formula; space group; system; functional; remark; volume [Å³ per atom]; observed
BaLi2SiS3Se; P1; -; SG4; -; 21.9; -
ordered Ta0.5Nb0.5S2; P-3m1; under biaxial strain of +1% in the (0001) plane; rVV10; -; 20.1; -
BaPd2S4; P21/m; under biaxial strain of +1.6% in the (001) plane; PBEsol; -; 21.7; -
Cs2TeO4; I4/mmm; -; r2SCAN; -; 18.2; -
ThSe2; P4/nmm; -; PBEsol; -; 25.2; ThSe2 (Pnma): volume = 25.41 Å³/atom (diffraction)
Cs2CaMn2Te4; C2/m; -; r2SCAN; not the ground state; 37.8; -
AuAg2Te2; C2/m; under biaxial strain of -2.4% in the (010) plane; PBEsol; -; 22.5; -
Mg8Si3GeO16; Pm; -; r2SCAN; -; 10.4; -
Sc4RuPd2Zn; R-3m; -; r2SCAN; -; 17.6; -
Cu2CaSiTe4; I-42m; -; B3LYP; -; 31.5; -
Cs4RbKSb2; P-6m2; -; PBEsol; -; 49.7; -
Cd4S3Te; Cmmm; -; PET-MAD-S 1.6 (machine-learned potential); -; 22.1; -
TiWCo9Cu; R3m; uniaxially strained by +1.5% along [1-100]; EAM (force field); -; 12.1; -
TiMn2Ga; Fm-3m; -; r2SCAN-L; doubtful; 13.1; -
BaCaPb; Pnma; -; r2SCAN; -; 38.9; -
Mn5CoNi; R3m; -; MEAM (force field); -; 12.0; -